{"compound": "monoclinic PtY6P2S3", "space_group": "C2/m", "method": "DFT (r2SCAN)", "remark": "metallic, and in good metals electrons carry most of the heat", "bulk over shear modulus": 1.71, "longitudinal sound speed [km/s]": 5.33, "transverse sound speed [km/s]": 3.06, "mean sound speed [km/s]": 3.40, "Debye temperature [K]": 359, "minimum lattice thermal conductivity [W/(m K)]": 0.80}
{"compound": "rhombohedral Au2AgPdCa4", "space_group": "R-3m", "method": "DFT (r2SCAN)", "remark": "metallic, and in good metals electrons carry most of the heat", "bulk over shear modulus": 2.45, "longitudinal sound speed [km/s]": 3.42, "transverse sound speed [km/s]": 1.76, "mean sound speed [km/s]": 1.97, "Debye temperature [K]": 205, "minimum lattice thermal conductivity [W/(m K)]": 0.47}
{"compound": "Ca2V3O8", "space_group": "C2/m", "method": "r2SCAN+U", "bulk over shear modulus": 2.29, "longitudinal sound speed [km/s]": 7.37, "transverse sound speed [km/s]": 3.88, "mean sound speed [km/s]": 4.33, "Debye temperature [K]": 563, "minimum lattice thermal conductivity [W/(m K)]": 1.6}
{"compound": "CaV4O8", "space_group": "Cm", "method": "r2SCAN+U", "bulk over shear modulus": 1.70, "longitudinal sound speed [km/s]": 5.22, "transverse sound speed [km/s]": 2.99, "mean sound speed [km/s]": 3.33, "Debye temperature [K]": 443, "minimum lattice thermal conductivity [W/(m K)]": 1.2}
{"compound": "triclinic Ag5O10P2", "space_group": "P-1", "method": "DFT (r2SCAN)", "bulk over shear modulus": 2.60, "longitudinal sound speed [km/s]": 4.04, "transverse sound speed [km/s]": 2.03, "mean sound speed [km/s]": 2.28, "Debye temperature [K]": 285, "minimum lattice thermal conductivity [W/(m K)]": 0.80}
{"compound": "monoclinic SnTiS4", "space_group": "C2/m", "method": "r2SCAN+rVV10", "bulk over shear modulus": 1.62, "longitudinal sound speed [km/s]": 4.19, "transverse sound speed [km/s]": 2.44, "mean sound speed [km/s]": 2.70, "Debye temperature [K]": 289, "minimum lattice thermal conductivity [W/(m K)]": 0.65}
{"compound": "hexagonal Al3RhSc3Ge2", "space_group": "P-62m", "method": "DFT (r2SCAN)", "remark": "metallic, and in good metals electrons carry most of the heat", "bulk over shear modulus": 1.37, "longitudinal sound speed [km/s]": 6.73, "transverse sound speed [km/s]": 4.09, "mean sound speed [km/s]": 4.52, "Debye temperature [K]": 520, "minimum lattice thermal conductivity [W/(m K)]": 1.2}
{"compound": "trigonal Mo2InScO8", "space_group": "P-3m1", "method": "r2SCAN+U", "bulk over shear modulus": 2.05, "longitudinal sound speed [km/s]": 4.14, "transverse sound speed [km/s]": 2.25, "mean sound speed [km/s]": 2.51, "Debye temperature [K]": 286, "minimum lattice thermal conductivity [W/(m K)]": 0.70}
{"compound": "tetragonal Pt3ScSr2As4", "space_group": "P-4m2", "method": "DFT (r2SCAN)", "remark": "metallic, and in good metals electrons carry most of the heat", "bulk over shear modulus": 2.79, "longitudinal sound speed [km/s]": 4.03, "transverse sound speed [km/s]": 1.98, "mean sound speed [km/s]": 2.23, "Debye temperature [K]": 241, "minimum lattice thermal conductivity [W/(m K)]": 0.59}
{"compound": "cubic Ga3U", "space_group": "Pm-3m", "measured": "Debye temperature 288 K (Cu3Au type, calorimetric, at 0 K, compacted powder)", "method": "DFT (r2SCAN)", "remark": "metallic, and in good metals electrons carry most of the heat", "bulk over shear modulus": 1.44, "longitudinal sound speed [km/s]": 4.30, "transverse sound speed [km/s]": 2.58, "mean sound speed [km/s]": 2.86, "Debye temperature [K]": 317, "minimum lattice thermal conductivity [W/(m K)]": 0.73}
{"compound": "tetragonal Ga2Au2Y", "space_group": "I4/mmm", "method": "DFT (r2SCAN)", "remark": "metallic, and in good metals electrons carry most of the heat", "bulk over shear modulus": 4.98, "longitudinal sound speed [km/s]": 3.60, "transverse sound speed [km/s]": 1.43, "mean sound speed [km/s]": 1.62, "Debye temperature [K]": 179, "minimum lattice thermal conductivity [W/(m K)]": 0.49}
{"compound": "orthorhombic MnCa3N3", "space_group": "Cmcm", "method": "DFT (r2SCAN)", "bulk over shear modulus": 1.70, "longitudinal sound speed [km/s]": 7.08, "transverse sound speed [km/s]": 4.07, "mean sound speed [km/s]": 4.52, "Debye temperature [K]": 543, "minimum lattice thermal conductivity [W/(m K)]": 1.4}
{"compound": "GdYO3", "space_group": "Pnma", "method": "DFT (r2SCAN)", "bulk over shear modulus": 2.34, "longitudinal sound speed [km/s]": 5.83, "transverse sound speed [km/s]": 3.04, "mean sound speed [km/s]": 3.40, "Debye temperature [K]": 416, "minimum lattice thermal conductivity [W/(m K)]": 1.1}
{"compound": "triclinic Rb2BiCl5O20", "space_group": "P-1", "method": "DFT (r2SCAN)", "bulk over shear modulus": 2.14, "longitudinal sound speed [km/s]": 2.72, "transverse sound speed [km/s]": 1.46, "mean sound speed [km/s]": 1.63, "Debye temperature [K]": 195, "minimum lattice thermal conductivity [W/(m K)]": 0.50}
{"compound": "trigonal InGeAsS", "space_group": "P3m1", "method": "r2SCAN+rVV10", "bulk over shear modulus": 1.58, "longitudinal sound speed [km/s]": 3.51, "transverse sound speed [km/s]": 2.06, "mean sound speed [km/s]": 2.28, "Debye temperature [K]": 232, "minimum lattice thermal conductivity [W/(m K)]": 0.49}
{"compound": "hexagonal Ir6WV", "space_group": "P-6m2", "method": "DFT (r2SCAN)", "remark": "metallic, and in good metals electrons carry most of the heat", "bulk over shear modulus": 1.75, "longitudinal sound speed [km/s]": 5.62, "transverse sound speed [km/s]": 3.20, "mean sound speed [km/s]": 3.56, "Debye temperature [K]": 438, "minimum lattice thermal conductivity [W/(m K)]": 1.1}
{"compound": "CaFeCoAs2", "space_group": "I-4m2", "method": "DFT (r2SCAN)", "remark": "metallic, and in good metals electrons carry most of the heat", "bulk over shear modulus": 2.11, "longitudinal sound speed [km/s]": 4.22, "transverse sound speed [km/s]": 2.27, "mean sound speed [km/s]": 2.54, "Debye temperature [K]": 290, "minimum lattice thermal conductivity [W/(m K)]": 0.72}
{"compound": "BaSi2", "space_group": "P4332", "measured": "BaSi2 (Pnma): longitudinal speed of sound 4.1 km/s (measured sound velocity), Debye temperature 260 K", "method": "DFT (r2SCAN)", "bulk over shear modulus": 1.49, "longitudinal sound speed [km/s]": 5.08, "transverse sound speed [km/s]": 3.02, "mean sound speed [km/s]": 3.35, "Debye temperature [K]": 339, "minimum lattice thermal conductivity [W/(m K)]": 0.71}
{"compound": "CsAgAlF6", "space_group": "Pnma", "method": "DFT (r2SCAN)", "bulk over shear modulus": 3.50, "longitudinal sound speed [km/s]": 3.71, "transverse sound speed [km/s]": 1.69, "mean sound speed [km/s]": 1.90, "Debye temperature [K]": 228, "minimum lattice thermal conductivity [W/(m K)]": 0.64}
{"compound": "hexagonal BaGeSi3O9", "space_group": "P-6c2", "method": "DFT (r2SCAN)", "bulk over shear modulus": 1.93, "longitudinal sound speed [km/s]": 7.55, "transverse sound speed [km/s]": 4.18, "mean sound speed [km/s]": 4.65, "Debye temperature [K]": 591, "minimum lattice thermal conductivity [W/(m K)]": 1.6}
{"compound": "monoclinic Ca2SrBaSe4", "space_group": "P2/m", "method": "r2SCAN+rVV10", "bulk over shear modulus": 1.58, "longitudinal sound speed [km/s]": 4.50, "transverse sound speed [km/s]": 2.63, "mean sound speed [km/s]": 2.92, "Debye temperature [K]": 282, "minimum lattice thermal conductivity [W/(m K)]": 0.57}
{"compound": "orthorhombic Sr2LiSi3", "space_group": "Fddd", "method": "DFT (r2SCAN)", "remark": "metallic, and in good metals electrons carry most of the heat", "bulk over shear modulus": 1.26, "longitudinal sound speed [km/s]": 5.66, "transverse sound speed [km/s]": 3.52, "mean sound speed [km/s]": 3.88, "Debye temperature [K]": 400, "minimum lattice thermal conductivity [W/(m K)]": 0.85}
{"compound": "YCuZn", "space_group": "P-6m2", "method": "DFT (r2SCAN)", "remark": "metallic, and in good metals electrons carry most of the heat", "bulk over shear modulus": 3.12, "longitudinal sound speed [km/s]": 4.27, "transverse sound speed [km/s]": 2.03, "mean sound speed [km/s]": 2.28, "Debye temperature [K]": 253, "minimum lattice thermal conductivity [W/(m K)]": 0.65}
{"compound": "orthorhombic MgFe2O5B", "space_group": "Pbam", "method": "r2SCAN+U", "bulk over shear modulus": 2.24, "longitudinal sound speed [km/s]": 8.03, "transverse sound speed [km/s]": 4.25, "mean sound speed [km/s]": 4.75, "Debye temperature [K]": 662, "minimum lattice thermal conductivity [W/(m K)]": 2.0}